Computed values

- Hf2TiS5Se (space group Cm), +4.5% uniaxial strain along [100], other dimensions held: RS-DDH theoretical band gap 1.13 eV
- M'-YTaO4 (space group P2/c): PET-MAD-S 1.6 (machine-learned potential) (remark: without LO-TO splitting) highest Γ-point phonon frequency 800 cm⁻¹ [experimental value: highest zone-centre phonon 818 cm⁻¹ (M' (modified monoclinic), powder, Raman-active modes only, Raman spectroscopy)]
- PdSb2 (palladium diantimonide) (space group Fm-3m, no. 225): hybrid DFT (HSE06) heat of formation -0.34 eV/atom
- CaZrSb (space group P4/nmm, no. 129): WC D(E) averaged from about 0.2 eV below to about 0.2 eV above EF 0.360 states/eV per atom
- Nb3Ir2NiZnAl2 (space group Amm2, no. 38): DFT (PBEsol) bulk modulus K 210 GPa
- MgCdSSe (space group P3m1): hybrid DFT (HSE06) theoretical lowest direct bandgap 2.409 eV
- 3R graphite (carbon): rVV10 atomic volume 8.9 Å^3/atom [experimental value: volume 8.74 Å³/atom (diffraction)]
- Au6In (space group P4/mmm, no. 123): DFT (PBEsol) atomic volume 18.8 Å^3/atom
- Sc4S3O4 (space group Amm2, no. 38): SevenNet-0+D3(BJ) (machine-learned potential) atomic volume 14.0 Å^3/atom
- SrZn4 (space group I4/mmm): DFT (r2SCAN) D(E) averaged from about 0.2 eV below to about 0.2 eV above EF 0.340 states/eV per atom, polarization-averaged intraband plasma energy 5.905 eV, unscreened plasma energy in the basal plane 5.769 eV, ωp ∥ c 6.168 eV, orientationally averaged ρλ figure of merit 13.46 10⁻¹⁶ Ω m², basal-plane resistivity scaling figure of merit (ρ0λ) 14.09 10⁻¹⁶ Ω m²
- MgZn3O4 (space group Cmmm): vdW-DF-cx atomic volume 9.8 Å^3/atom
- SrPbSn2O6 (space group Imm2, no. 44): DFT (PBEsol) transverse sound velocity vt of the polycrystalline aggregate 2.923 km/s, Debye temperature (elastic) 410.0 K